DFT results

GGA-PBEsol gives monoclinic As2La8S3Sb3 [No. 12] (+0.5% uniaxial deformation along [001]) a volume per atom of 29 Å^3/atom.
r2SCAN+rVV10 predicts that tetragonal Cs3RbS2 [No. 115] has a volume per atom of 43 Å^3/atom.
HSE predicts that B19 TiPd [Pmma] (-0.5% uniaxial strain along [001]) has a volume per atom of 15 Å^3/atom. When unstrained TiPd (Pm-3m) is measured, the volume is 16.08 Å³/atom (diffraction).
r2SCAN+rVV10 predicts that rhombohedral Sn2Te3 [No. 166] has a volume per atom of 32 Å^3/atom.
MACE-MPA-0+D3(BJ) (machine-learned potential) predicts that Sb4TeSe3Cl4 [P3m1] (-1.6% biaxial strain in the (0001) plane) has a volume per atom of 30 Å^3/atom.
CHGNet 0.3.0 (machine-learned potential) predicts that cubic Co4FeZr [No. 216] ((001) biaxial strain, ε = -3.6%) has a volume per atom of 12 Å^3/atom.
PET-OMAD-S+D3(BJ) (machine-learned potential) gives orthorhombic C14H9I [No. 62] (at 1.5 gigapascals) a volume per atom of 10 Å^3/atom. Measurements on C14H9I (Pnma) at ambient pressure find a volume of 11.48 Å³/atom (293 K, diffraction).
GGA-PBEsol predicts that monoclinic Si4TiWZr2 [No. 6] ((001) biaxial strain, ε = +0.75%) has a volume per atom of 16 Å^3/atom.
MACE-MPA-0+D3(BJ) (machine-learned potential) gives rhombohedral Mg4O7Zn3 [No. 166] a volume per atom of 10 Å^3/atom.
GGA-PBEsol gives rhombohedral LiO6ScTi2 [No. 146] a volume per atom of 10 Å^3/atom.
PET-OMat-S (machine-learned potential) predicts that tetragonal double perovskite AgAuCl6Cs2 has a volume per atom of 32 Å^3/atom. In experiments on it, the volume is 29.98 Å³/atom (diffraction).
EAM (force field) gives orthorhombic Co3Cu6TiZr2 [No. 69] (remark: doubtful: it relaxed to a cell whose proportions differ from the given one's by over 8%) a volume per atom of 13 Å^3/atom.
GGA-PBEsol predicts that monoclinic Fe3Se4 [No. 12] (-3% uniaxial deformation along [100]) has a volume per atom of 15 Å^3/atom. As measured, unstrained Fe3Se4 (C2/m) has a volume of 17.70 Å³/atom (diffraction).
SevenNet-0 (machine-learned potential) predicts that rhombohedral Al3As7In2Tl2 [No. 160] has a volume per atom of 28 Å^3/atom.
r²SCAN gives MnPd2Sn [Fm-3m] a volume per atom of 16 Å^3/atom. In the lab, it shows a volume of 16.25 Å³/atom (diffraction).
GGA-PBEsol predicts that tetragonal LuOSe2Te [No. 129] has a volume per atom of 21 Å^3/atom.
r²SCAN predicts that tetragonal ClEuH [No. 129] (+0.5% uniaxial deformation along [110]) has a volume per atom of 19 Å^3/atom.
HSE gives chalcopyrite AgGaTe2 (at 1 gigapascals) a volume per atom of 30 Å^3/atom. As measured, AgGaTe2 (I-42d) at ambient pressure has a volume of 29.51 Å³/atom (diffraction).
GGA-PBEsol predicts that orthorhombic In2SeTe [No. 69] ((010) biaxial strain, ε = -2.25%) has a volume per atom of 28 Å^3/atom.
MACE-MPA-0 (machine-learned potential) predicts that tetragonal AlInN2 [No. 115] (at 2 gigapascals) has a volume per atom of 13 Å^3/atom.
rVV10 predicts that monoclinic Mo3S7SeV [No. 8] (-2% uniaxial deformation along [001]) has a volume per atom of 18 Å^3/atom.
PET-MAD-S 1.6 (machine-learned potential) predicts that tetragonal Ga2MgTe4 [No. 111] has a volume per atom of 32 Å^3/atom.
GGA-PBEsol predicts that tetragonal As3Pd4Sr2 [No. 119] (at 2 gigapascals) has a volume per atom of 20 Å^3/atom.
PET-MAD-S 1.6 (machine-learned potential) gives monoclinic AsCo4O4P3 [No. 8] a volume per atom of 11 Å^3/atom.
r²SCAN predicts that orthorhombic CGeSi3 [No. 44] has a volume per atom of 16 Å^3/atom.
WC gives orthorhombic BaGa2Mg5 [No. 71] a volume per atom of 25 Å^3/atom.
r2SCAN+D3(BJ) gives trigonal Mo2S8Sn [No. 164] a volume per atom of 26 Å^3/atom.
PET-OMat-S (machine-learned potential) gives rhombohedral Al4CaGe2Pt [No. 166] a volume per atom of 20 Å^3/atom.
r²SCAN predicts that orthorhombic RhTa5 [No. 65] (+1% uniaxial deformation along [100]) has a volume per atom of 17 Å^3/atom.
r2SCAN+D3(BJ) predicts that Zr2Pt3S3Se7 [P3m1] has a volume per atom of 22 Å^3/atom.
r2SCAN+D3(BJ) gives C14H10 [P21] (at 6 GPa) a volume per atom of 7 Å^3/atom. In experiments on C14H10 (P21) at ambient pressure, the volume is 10.09 Å³/atom (diffraction).
MACE-MPA-0 (machine-learned potential) gives tetragonal AgGaGeSe4 [No. 82] a volume per atom of 26 Å^3/atom.